| compound | space group | system | measured | functional | remark | volume [Å³ per atom] |
|---|---|---|---|---|---|---|
| Fe2Pt2Co3 | I4/mmm | -1.5% biaxial strain in the (100) plane | - | MACE-MPA-0 (machine-learned potential) | - | 12.6 |
| Zr2NbN3 | P-3m1 | - | - | AM05 | - | 11.4 |
| In3GaTe4 | I422 | +1.5% biaxial strain in the (001) plane | - | DFT (PBE) | - | 32.8 |
| 3C-AlN | - | - | AlN (P63mc): volume = 10.43 Å³/atom (diffraction) | DFT (r2SCAN) | - | 10.4 |
| MgZnO2 | P3m1, trigonal | uniaxial [0001] strain of +1% | - | DFT (PBEsol) | - | 11.9 |
| AlIn3Sb2P2 | Cmm2, orthorhombic | at a pressure of 3 GPa | - | DFT (LDA) | - | 26.6 |
| LiIn | Fd-3m | - | volume = 19.53 Å³/atom (diffraction) | DFT (PBE) | - | 20.5 |
| AuAg3In2 | P-6m2, hexagonal | +3.6% biaxial strain parallel to (0001) | - | DFT (PBEsol) | - | 19.5 |
| HgS | P6_3mc, hexagonal | - | HgS (F-43m): volume = 25.05 Å³/atom (diffraction) | PET-OMat-S (machine-learned potential) | - | 27.0 |
| NaNiSi3O8 | P-1, triclinic | - | - | PBE+U | - | 13.5 |
| rock-salt CdS | Fm-3m | - | CdS (F-43m): volume = 24.81 Å³/atom (diffraction) | DFT (PBE) | - | 20.6 |
| wurtzite GaAs | P6_3mc, hexagonal | uniaxial [0001] strain of +0.75% | unstrained GaAs (F-43m): volume = 22.59 Å³/atom (diffraction) | DFT (r2SCAN) | - | 23.0 |
| BaSrTi2S6 | P-6m2 | - | - | DFT (PBE) | - | 22.7 |
| LuV4P2 | P4_2/mnm, tetragonal | - | - | DFT (PBE) | - | 14.8 |
| RuMo | Cmmm, orthorhombic | - | - | DFT (PBE) | doubtful: it relaxed to a cell whose proportions differ from the given one's by over 8% | 14.9 |
| open-framework Si (Si24) | Cmcm, orthorhombic | - | Si (Fd-3m): volume = 20.02 Å³/atom (diffraction) | SCC-DFTB (tight binding) | - | 22.0 |
| Cd2MgTe3 | I-4m2, tetragonal | - | - | PET-OMat-S+D3(BJ) (machine-learned potential) | - | 34.1 |
| PdPtTe2 | P-3m1, trigonal | - | - | revPBE | - | 23.1 |
| galena (PbS) | Fm-3m, cubic | - | volume = 25.91 Å³/atom (150 K, diffraction) | DFT (PBEsol) | - | 26.2 |
| 1T-FeCl2 | P-3m1, trigonal | -2% biaxial strain parallel to (0001) | unstrained FeCl2 (R-3m): volume = 21.91 Å³/atom (diffraction) | rev-vdW-DF2 | - | 19.7 |
| Hg4S2SeTe | P3m1, trigonal | - | - | Stillinger-Weber (force field) | - | 27.7 |
| Fe7Co | Im-3m, cubic | - | - | MACE-MPA-0 (machine-learned potential) | - | 11.8 |
| GeSnC2 | R3m | +0.8% uniaxial strain along [0001] | - | DFT (PBE) | - | 14.9 |
| TiZrC2 | P4/mmm | - | - | DFT (PBE) | - | 11.7 |